Calculated properties

formula  symmetry  functional  enthalpy of formation [eV per atom]  experimental value
Bi2WO6  Pca21  DFT (PBE)  -1.70  formation enthalpy -1441 kJ/mol (oxide-melt solution calorimetry)